Computed values

r²SCAN predicts that NbO2 in P21/c (remark: without LO-TO splitting) has a top zone-centre optical mode of 742 cm⁻¹.

r²SCAN gives Hg2Zn2OF6 in Fd-3m (remark: without LO-TO splitting) a top zone-centre optical mode of 501 cm⁻¹.

r2SCAN+U gives Mn2TiO4 in P4322 (remark: without LO-TO splitting) a top zone-centre optical mode of 677 cm⁻¹.

r²SCAN predicts that CdPtF$_{6}$ in R$\bar{3}$ (remark: without LO-TO splitting) has a top zone-centre optical mode of 613 cm⁻¹.

r2SCAN+rVV10 predicts that ZnIn$_{2}$S$_{4}$ in R3m (remark: without LO-TO splitting) has a top zone-centre optical mode of 384 cm⁻¹.

Measurements on HfNCl (R-3m) find a highest zone-centre phonon of 633 cm⁻¹ (Raman spectroscopy). r2SCAN+rVV10 gives HfNCl in R-3m (remark: without LO-TO splitting) a top zone-centre optical mode of 635 cm⁻¹.

r2SCAN+rVV10 predicts that SrGeSe$_{2}$ in C2/c (remark: without LO-TO splitting) has a top zone-centre optical mode of 196 cm⁻¹.

r2SCAN+rVV10 gives InSiSe3 in C2/m (remark: without LO-TO splitting) a top zone-centre optical mode of 458 cm⁻¹.

r²SCAN predicts that Ti$_{3}$Si$_{2}$ in P4/mbm (remark: without LO-TO splitting) has a top zone-centre optical mode of 460 cm⁻¹.

r2SCAN+U gives InCr(BO3)2 in R-3 (remark: without LO-TO splitting) a top zone-centre optical mode of 1253 cm⁻¹.

r2SCAN+U predicts that Ni2(O3)(SO4) in Pmn21 (remark: without LO-TO splitting) has a top zone-centre optical mode of 1195 cm⁻¹.

r2SCAN+rVV10 predicts that KAl$_{2}$(PO$_{4}$)$_{2}$(OH)·4H$_{2}$O in Pba2 (remark: without LO-TO splitting) has a top zone-centre optical mode of 3800 cm⁻¹.

r2SCAN+rVV10 predicts that Tl$_{4}$CdI$_{6}$ in P4/mnc (remark: without LO-TO splitting) has a top zone-centre optical mode of 155 cm⁻¹.

r²SCAN gives D022 TaPd$_{3}$ in I4/mmm (remark: without LO-TO splitting) a top zone-centre optical mode of 216 cm⁻¹.

r²SCAN predicts that DyAl3(BO3)4 in R32 (remark: without LO-TO splitting) has a top zone-centre optical mode of 1351 cm⁻¹.

r²SCAN predicts that half-Heusler ScPtBi (remark: without LO-TO splitting) has a top zone-centre optical mode of 201 cm⁻¹.

r2SCAN+U predicts that LaTiSiO$_{5}$ in C2/c (remark: without LO-TO splitting) has a top zone-centre optical mode of 943 cm⁻¹.

r2SCAN+rVV10 predicts that Li2C2O2N8·4H2O in P-1 (remark: without LO-TO splitting) has a top zone-centre optical mode of 3629 cm⁻¹.

r²SCAN predicts that TaNi2 in I4/mmm (remark: has imaginary modes; without LO-TO splitting) has a top zone-centre optical mode of 258 cm⁻¹.

r²SCAN gives LaPt$_{4}$In in F$\bar{4}$3m (remark: has imaginary modes; without LO-TO splitting) a top zone-centre optical mode of 218 cm⁻¹.

r²SCAN gives beta-SrCN$_{2}$ (remark: without LO-TO splitting) a top zone-centre optical mode of 2040 cm⁻¹.

r²SCAN predicts that Ag$_{5}$(BF$_{4}$)F$_{4}$ in I$\bar{4}$ (remark: without LO-TO splitting) has a top zone-centre optical mode of 1046 cm⁻¹.

r²SCAN predicts that Ca$_{2}$La$_{4}$Ti$_{5}$O$_{18}$ in R$\bar{3}$m (remark: has imaginary modes; without LO-TO splitting) has a top zone-centre optical mode of 873 cm⁻¹.

r2SCAN+U gives ZnW$_{2}$O$_{6}$ in Cc (remark: without LO-TO splitting) a top zone-centre optical mode of 878 cm⁻¹.

r2SCAN+U predicts that CoSc$_{2}$IrO$_{8}$ in Cmmm (remark: without LO-TO splitting) has a top zone-centre optical mode of 807 cm⁻¹.

r2SCAN+rVV10 gives RhSb$_{3}$S$_{8}$ in R$\bar{3}$m (remark: without LO-TO splitting) a top zone-centre optical mode of 343 cm⁻¹.

r²SCAN gives ordered Sn$_{0.25}$Ge$_{0.5}$Si$_{0.25}$ in I$\bar{4}$2d (remark: without LO-TO splitting) a top zone-centre optical mode of 391 cm⁻¹.

r²SCAN gives BaScSe$_{2}$F in P4/mmm (remark: without LO-TO splitting) a top zone-centre optical mode of 357 cm⁻¹.

Experiment gives I2O5 (P21/c) a highest zone-centre phonon of 834 cm⁻¹ (Raman spectroscopy). r2SCAN+rVV10 gives I2O5 in P21/c (remark: without LO-TO splitting) a top zone-centre optical mode of 838 cm⁻¹.

r2SCAN+rVV10 gives Ga4SnSb2Se in I-42m (remark: without LO-TO splitting) a top zone-centre optical mode of 237 cm⁻¹.

r²SCAN gives Sr$_{2}$MgCrN$_{4}$ in Pmmn (remark: without LO-TO splitting) a top zone-centre optical mode of 928 cm⁻¹.

Experimentally, PbTiO3 (tetragonal perovskite, P4mm) has a highest zone-centre phonon of 626.8 cm⁻¹ (ceramic, 300 K, unpolarised Raman). r2SCAN+rVV10 predicts that PbTiO$_{3}$ in R$\bar{3}$ (remark: without LO-TO splitting) has a top zone-centre optical mode of 696 cm⁻¹.